Computed values

| Crystal | Symmetry | System | Functional | Remark | Lattice thermal conductivity in the c direction at 300 K [W/m·K] | experiment |
|---|---|---|---|---|---|---|
| GeSiC2 | P-6m2 | - | r²SCAN+D3(BJ) | doubtful: two programs disagree under rev-vdW-DF2 | 2.119 | - |
| InScAl6N8 | P3m1 | - | r2SCAN | doubtful: two programs disagree under PBEsol | 15.61 | - |
| As1 Cu1 Ge1 Se1 | R3m | - | PBEsol | doubtful: two programs disagree under PBEsol; metallic, and in good metals electrons carry most of the heat; the lattice part leaves out scattering by electrons, so may be too high | 12.90 | - |
| K2Mg2AsSb | P4mm | - | PBEsol | doubtful | 1.074 | - |
| Al1 B1 N2 | P-4m2 | - | PBEsol | doubtful | 99.34 | - |
| Cd5 S3 Se1 Te1 | R3m | - | r2SCAN | doubtful | 2.543 | - |
| Mg3Al2O6 | R3m | - | PBEsol | doubtful | 6.881 | - |
| Al1 B2 N2 P1 | I-4m2 | uniaxial [110] strain of +1.5% | PBEsol | doubtful | 40.88 | - |
| Al7 P2 Sb5 | R3m | - | PBEsol | doubtful | 15.27 | - |
| AlGa4P4Sb | R3m | - | PBEsol | doubtful | 10.51 | - |
| CdI2-type SnSe2 | - | - | rVV10 | doubtful | 1.044 | thermal conductivity = 0.9 W/(m K) (single crystal, along c, 300 K, laser flash) |
| Ga1 Ge1 O3 | P-31m | - | PBEsol | doubtful | 18.99 | - |
| Ga1 In1 N6 Sc4 | P3m1 | - | r2SCAN | doubtful | 5.173 | - |
| Al4 In1 P2 Sb3 | R3m | - | r2SCAN | doubtful | 6.542 | - |
| GeSi3 | P-4m2 | +1.5% biaxial strain in the (001) plane | PBEsol | doubtful: two programs disagree under PBEsol | 58.17 | Si0.75Ge0.25 (alloy, amorphous): thermal conductivity = 0.76 W/(m K) (film, differential 3-omega) |
| Al1 In3 N7 Sc3 | R3m | - | r2SCAN | doubtful | 5.606 | - |
| As2 Ga3 In3 Sb4 | P3m1 | - | r2SCAN | doubtful | 7.175 | - |
| Ge5 N8 Zr1 | R-3m | - | r2SCAN | doubtful | 10.60 | - |
| Al2 As1 B3 P4 | R3m | - | r2SCAN | doubtful | 13.20 | - |
| Ir1 Rb1 Se2 | R-3m | - | r2SCAN | doubtful: two programs disagree under PBEsol | 2.464 | - |
| In2O3 | R3m | - | PBEsol | doubtful | 5.255 | In2O3 (Ia-3): thermal conductivity = 15 W/(m K) (single crystal, 300 K) |
| In1 S1 | P-6m2 | - | rVV10 | doubtful | 1.733 | - |
| Ga5 P3 Sb2 | R3m | - | r2SCAN | doubtful | 14.54 | - |
| Mg3 Te7 Zn4 | R3m | - | r2SCAN | doubtful | 8.471 | - |
| Cl1 Si2 | R-3m | - | r²SCAN+rVV10 | doubtful: two programs disagree under rev-vdW-DF2 | 1.065 | - |
| CdGa4Sb4S | R3m | - | r2SCAN | doubtful | 8.633 | - |
| Al1 Cu1 I4 | I-4 | - | PBEsol | doubtful | 0.659 | - |
| CuAu-ordered GaAlN2 | P-4m2 | +3.38% shear strain between [100] and [001] | PBEsol | doubtful: two programs disagree under PBEsol | 106.2 | - |
| As1 Ga2 In4 Sb5 | P3m1 | - | r2SCAN | doubtful | 8.091 | - |
| Li1 Mg1 Sb1 | P6_3mc | - | r2SCAN | doubtful: two programs disagree under PBEsol | 5.148 | - |
| LaGe2TaO8 | I-4m2 | - | PBEsol | doubtful: two programs disagree under PBEsol | 3.591 | - |
| Hf3 N4 | R-3m | - | PBEsol | doubtful | 6.597 | - |